Simulation summary

Within r2SCAN+rVV10, iodine at the sulfur position (I_{S}) (site 2 of 2) in BaLaMn2S5 (P4/mmm) (1 in 20) (remark: not the ground state) is found to have a near-EF spin polarization of 98.78 %, a net magnetic moment of the simulation cell (spin only) of 37 μ_B and a largest single-site spin moment (m_max) of 4.192 μ_B.
Within HSE, neutral interstitial hydrogen (H_{i}) in VPd5Au2 (I4/mmm) (32-atom cell) is found to have a near-EF spin polarization of 15.47 %, a net magnetic moment of the simulation cell (spin only) of 7.771 μ_B and a largest single-site spin moment (m_max) of 1.950 μ_B.
Within MS-PBEl, Hf4Co2CuRh (P4/mmm) is found to have a near-EF spin polarization of 17.02 % and a largest single-site spin moment (m_max) of 1.496 μ_B.
A neutral copper-site vacancy (V_{Cu}) (site 2 of 2) in Ni3Cu4 (I4/mmm) (35-atom cell) was studied in r2SCAN+rVV10 (remark: doubtful), where its near-EF spin polarization equals -43.13 % and its net magnetic moment of the simulation cell (spin only) equals 7.329 μ_B.
A (001)-cut slab of Co2Pt (about 11 Å thick) was studied in WC (remark: doubtful), where its near-EF spin polarization equals -76.29 %.
Within GGA-PBEsol, SrMoF6 (R-3) is found to have a near-EF spin polarization of 100 %, a modulus of rigidity (Hill average) of 17.67 GPa, a Hill Young's modulus EH of 46.45 GPa, a single-crystal elastic constant C11 of 66.26 GPa, a single-crystal elastic constant C12 of 19.01 GPa and a single-crystal elastic constant C13 of 38.58 GPa.
Neutral interstitial oxygen (O_{i}) in LaFe3Ge2 (P6_3/mmc) (36-atom cell) was studied in HSE, where its near-EF spin polarization equals -17.54 % and its largest single-site spin moment (m_max) equals 3.054 μ_B.
Ca2FeO3Br (P4/nmm) was studied in r2SCAN+rVV10 (remark: not the ground state; doubtful: differences from other cells or methods may come from unequal k-meshes, smearings or other settings), where its near-EF spin polarization equals -55.00 %.
The (11-20) surface of Co4PtNi2 (R3m) (6.4 Å film) was studied in LDA (remark: doubtful), where its near-EF spin polarization equals -71.09 %.
Rb2LiVF6 (Fm-3m) was studied in r²SCAN, where its near-EF spin polarization equals 100 % and its largest single-site spin moment (m_max) equals 1.881 μ_B.
Within HISS, I substituting for Te (6-fold site) in a sheet of GdTe3 (1 in 24) (remark: doubtful) is found to have a near-EF spin polarization of 2.41 %.
Within r²SCAN, Ni5Au4 (I4/mmm) is found to have a near-EF spin polarization of -68.26 % and a largest single-site spin moment (m_max) of 0.627 μ_B.
a (11-20)-oriented Mn2AsSb surface (P-6m2) (3.7 Å film) was studied in HISS (remark: doubtful), where its near-EF spin polarization equals 100 %.
Within WC, Nb substituting for Ta in TaVPd6 (P4/mmm) (1 in 4) (remark: doubtful: the average over energy may be far from the value at the Fermi level itself, and can even change the other way) is found to have a near-EF spin polarization of 78.35 %.
Sc5Co4Ga (P4/mmm) was studied in GGA-PBEsol (remark: doubtful), where its near-EF spin polarization equals 26.01 %.
Within GGA-PBEsol, the (11-20) surface of Zr2VC (P63/mmc) (8.0 Å film) (remark: doubtful) is found to have a near-EF spin polarization of 4.62 %.
Within GGA-PBEsol, SrNiO3 (Pm-3m) is found to have a near-EF spin polarization of -35.30 %.
Within HSE, chromium at the germanium position (Cr_{Ge}) in dinickel germanide (P6_3/mmc) (16.7% Cr) is found to have a near-EF spin polarization of 5.20 % and a largest single-site spin moment (m_max) of 3.553 μ_B.
Within GGA-PBEsol, a neutral Sr vacancy (5-fold site) in Sr3OsO6 (P-1) (30-atom cell) is found to have a near-EF spin polarization of 51.42 %, a net magnetic moment of the simulation cell (spin only) of 3.985 μ_B and a largest single-site spin moment (m_max) of 0.713 μ_B.
Within HSE, a (110) film of YMnAu4 (about 8 Å thick, with Ag for the outermost Au) (remark: doubtful) is found to have a near-EF spin polarization of -12.33 %.
Within HSE, a (110)-oriented MnFe2CoNi2 surface (P4mm) (5.2 Å film) (remark: doubtful) is found to have a near-EF spin polarization of -16.36 %.
When CePd2Si2 (I4/mmm) is measured, the ordered moment is 0.62 μB (for Ce). CePd2Si2 (I4/mmm) was studied in GGA-PBEsol, where its near-EF spin polarization equals 24.27 % and its largest single-site spin moment (m_max) equals 0.262 μ_B.
Within GGA-PBEsol, a (100)-oriented CaPdMnGe2 surface (I-4m2) (4.1 Å film) (remark: doubtful) is found to have a near-EF spin polarization of 4.38 %.
Within HSE, rhodium at the indium position (Rh_{In}) in hexagonal Ni3In (1 in 6) (remark: doubtful: the average over energy may be far from the value at the Fermi level itself, and can even change the other way) is found to have a near-EF spin polarization of -14.51 %.